We ran vdW-DF3-opt2 on monoclinic LiN3 (space group C2/m, monoclinic) and found that its lattice parameter along the a axis is 5.502 Å, its b is 3.274 Å, its unit cell dimension c is 4.834 Å and its β is 104.31 deg. Measurements on it find a = 5.627, b = 3.319, c = 4.979 Å (on the paper's own axes). We ran DFT-LDA on α-Hf and found that its lattice parameter along the a axis is 3.119 Å and its unit cell dimension c is 4.944 Å. Experimentally, it has a = 3.19, c = 5.05 Å (hcp). When orthorhombic KFeO2 (space group Pbca, orthorhombic) is calculated with B3LYP, the lattice parameter along the a axis is 5.675 Å, the b is 11.378 Å and the unit cell dimension c is 16.017 Å. As measured, KFeO2 (Pbca) has a = 5.577, b = 11.227, c = 15.89 Å (diffraction, on the paper's own axes). When KH3Se2O6 (space group Pbcn) is calculated with r2SCANh, the lattice parameter along the a axis is 16.107 Å, the b is 6.231 Å and the unit cell dimension c is 6.326 Å. We ran r2SCAN meta-GGA on cubic perovskite CsSnCl3 and found that its lattice parameter along the a axis is 5.570 Å. In the lab, CsSnCl3 (Pm-3m) shows a = 5.589 Å (powder XRD). We ran B3LYP on tetragonal BaTiO3 (space group P4mm, tetragonal) and found that its lattice parameter along the a axis is 3.960 Å and its unit cell dimension c is 4.343 Å. In the lab, it shows a = 3.99 Å (tetragonal perovskite, 300 K, single-grain synchrotron X-ray diffraction). When columbite MnNb2O6 is calculated with PBE0, the lattice parameter along the a axis is 14.447 Å, the b is 5.784 Å and the unit cell dimension c is 5.066 Å. Experimentally, it has a = 14.424, b = 5.761, c = 5.084 Å (diffraction, on the paper's own axes). When thenardite-type Cd2SiO4 is calculated with rVV10, the lattice parameter along the a axis is 6.088 Å, the b is 9.950 Å and the unit cell dimension c is 12.019 Å. Measurements on it find a = 6.011 Å (single crystal, single-crystal X-ray diffraction, on the paper's own axes). We ran LAK on BiTeCl (space group P63mc) and found that its lattice parameter along the a axis is 4.396 Å and its unit cell dimension c is 12.733 Å. When it is measured, a = 4.245, c = 12.399 Å (hexagonal layered low-pressure phase, single crystal, single-crystal XRD). When monoclinic KB3O5 (space group P2_1/c, monoclinic) is calculated with PBE+D3, the lattice parameter along the a axis is 9.328 Å, the b is 6.682 Å, the unit cell dimension c is 21.151 Å and the β is 94.51 deg. When tetragonal ScAu2 (space group I4/mmm, tetragonal) is calculated with HSEsol, the lattice parameter along the a axis is 3.493 Å and the unit cell dimension c is 8.738 Å. When it is measured, a = 3.508, c = 8.725 Å (MoSi2 type). We ran r2SCAN meta-GGA on C15 ScAl2 and found that its lattice parameter along the a axis is 7.552 Å. In the lab, it shows a = 7.579 Å (MgCu2 type).